First-principles data

At the PBEsol+D3 level, a (10-10) film of AlAs (about 14 Å thick, with N for the outermost As) shows an E_vac − E_CBM of 3.9 eV.

According to GGA-PBE, Y2ScInAl8N12 in Cm has an orientationally averaged effective hole mass (harmonic average) of 1.485 m_0.

At the vdW-DF-C09 level, a sheet of VOClBr in Imm2 (2 layers) (remark: doubtful) shows a work function Φ of 5.5 eV.

According to GFN1-xTB (tight binding), Pb8TeSSe6 in P2/m has a Hill shear modulus of 47.71 GPa, a Young's modulus E in the Hill approximation of 123.1 GPa, a highest zone-center phonon frequency of the computed cell of 250.8 cm-1, an alloy formation enthalpy from the R-3m parent compounds Pb4SSe3 and Pb4TeSe3 of 9.127 meV/atom, a νH of 0.290 and an aggregate compressional wave velocity VP of 4.210 km/s.

According to DFT-LDA, a two-dimensional crystal of Sn2BiSb3Te8 in Pm (2 layers) has a cleavage energy of 0.3 J m⁻².

At the PBE+D3(BJ) level, a two-dimensional crystal of C2As2Te in P-3m1 (1 layer) shows a ⟨dNN⟩ of 2.082 Å, a thickness t measured between outermost atomic centres of 6.435 Å and a unit-cell parameter a of 3.146 Å.

At the r2SCAN+D3(BJ) level, the neutral H interstitial (H(i)) in ordered PtGe0.25Si0.75 in Pm (32-atom cell) shows a mean density of states in a window of roughly ±0.4 eV centred on EF of 0.247 states/eV per atom.

According to HSE, a two-dimensional crystal of ordered Sn1.5Ge1.5H (remark: doubtful: this k-mesh is coarse for a metal) has a work function Φ of 4.2 eV.

According to GGA-PBE, the (0001) face of ordered Hf0.25Zr0.75 in P63/mmc (10.2 Å film) has a mean density of states in a window of roughly ±0.2 eV centred on EF of 1.455 states/eV per atom.

At the GGA-PBE level, the (100) face of ordered Ta0.25Nb0.75N in Imm2 (4.4 Å film) shows a work function Φ of 3.6 eV.

According to DFT-LDA, the (110) surface of chalcopyrite AgInS2 in I-42d (4.2 Å film) has a surface energy of 0.5 J m⁻².

At the GGA-PBE level, the (010) surface of ottemannite Sn2S3 in Pnma (7.6 Å film) shows a theoretical band gap of 1.7 eV. Measurements on bulk Sn2S3 (Pnma) find a band gap of 1.1 eV (single crystal, 300 K, indirect, XPS and IPES).

At the PET-OMat-S (machine-learned potential) level, B2AsSb in P-4m2 shows a volume of 16 Å³ per atom.

According to GGA-PBEsol, HfZrTi6N8 in Amm2 (remark: doubtful: it includes the strain energy of another functional's geometry) has an alloy formation enthalpy from the Cmmm parent compounds ZrTi3N4 and HfTi3N4 of -0.261 meV/atom.

At the DFT-LDA level, Heusler Co2FeSi shows a largest local magnetic moment (spin contribution) of 2.711 Bohr magnetons. As measured, it has an ordered moment of 2.6 μB (L2_1 full Heusler, for Fe, 300 K, XMCD at L2).

According to GGA-PBEsol, a C atom occupying a N lattice site (C(N)) (site 2 of 3) in YSc4N5 in R-3m (1 in 15) (remark: doubtful) has a net μ_spin per cell of 0.177 Bohr magnetons and a largest local magnetic moment (spin contribution) of 0.053 Bohr magnetons.

According to r2SCAN+D3(BJ), a two-dimensional crystal of ordered Zn0.75Cd0.25Cl2 in R-3m (1 layer) has a theoretical smallest valence-to-conduction band gap at the same k-point of 5.104 eV.

At the MACE-MPA-0 (machine-learned potential) level, the (100) face of PdNiAlBi in Pmn21 (12.5 Å film) shows a surface energy of 0.9 J m⁻².

At the GGA-PBEsol level, the (110) face of Hf2ZrCN2 in I4mm (4.5 Å film) (remark: doubtful) shows a mean density of states in a window of roughly ±0.2 eV centred on EF of 0.416 states/eV per atom.

According to PBEsol+U, Bi substituting for Se (site 2 of 3) in ZnCr2O2Se2 in Cm (1 in 8) (remark: doubtful: the moment doesn't fit the electron count, so bands are partly filled on this k-mesh) has a net μ_spin per cell of 23.89 Bohr magnetons and a largest local magnetic moment (spin contribution) of 3.283 Bohr magnetons.

At the SevenNet-0 (machine-learned potential) level, HfNb3O8 in C222 shows a volume of 14 Å³ per atom.

According to GGA-PBE, the (11-20) face of Sc2SeTe2 in P-6m2 (6.5 Å film) has a work function Φ of 4.1 eV.

At the GGA-PBE level, a B atom occupying a Si lattice site (B(Si)) (site 2 of 5) in SnSi5Ge6 in P3m1 (1 in 20) (remark: doubtful) shows a net μ_spin per cell of 0.001 Bohr magnetons and a largest local magnetic moment (spin contribution) of 0.000 Bohr magnetons.

At the GGA-PBE level, the neutral Ge vacancy (V(Ge)) (site 3 of 4) in ordered Sn0.375Ge0.625 in Amm2 (32-atom cell, Ge-rich) shows a formation energy E_f of 1.5 eV.

At the GGA-PBEsol level, the (010) face of Li2PdO2 in Immm (3.8 Å film) shows an E_vac − E_CBM of 2.7 eV.

According to rVV10, Hg3BiSbS2Cl8 in Cm has an orientationally averaged effective hole mass (harmonic average) of 2.275 m_0, a Hill shear modulus of 10.32 GPa, a Young's modulus E in the Hill approximation of 27.73 GPa, a highest zone-center phonon frequency of the computed cell of 318.7 cm-1, an alloy formation enthalpy from the C2/m parent compounds Hg3Bi2S2Cl8 and Hg3Sb2S2Cl8 of 0.126 meV/atom and a νH of 0.344.

According to r²SCAN, the (100) face of W3Ge2Si4 in Fmm2 (4.6 Å film) has a mean density of states in a window of roughly ±0.2 eV centred on EF of 0.586 states/eV per atom.

At the GGA-PBE level, NaLiCa2H2Si2O8 in P1 shows a formation enthalpy of -2.5 eV atom⁻¹.

At the MACE-MPA-0 (machine-learned potential) level, MgCd2ZnTe3Se in P1 shows a polycrystalline transverse sound velocity of 1.728 km/s and a Debye characteristic temperature from elastic data of 180.7 K.

According to GGA-PBEsol, the (11-20) face of CuFeSe2 (copper iron selenide) in P3m1 (3.9 Å film) has a mean density of states in a window of roughly ±0.2 eV centred on EF of 1.003 states/eV per atom, a spin polarisation of the electronic states near the Fermi level of 1.17 % and a largest local magnetic moment (spin contribution) of 2.780 Bohr magnetons.

At the PET-OMAD-S (machine-learned potential) level, HfNbS4 in P2/m (remark: doubtful: it includes the strain energy of another functional's geometry) shows a formation enthalpy of -1.3 eV atom⁻¹.

At the DFT-LDA level, ordered Sn0.5Si0.5O2 in Cmmm (remark: doubtful: it includes the strain energy of another functional's geometry) shows a formation enthalpy of -2.5 eV atom⁻¹.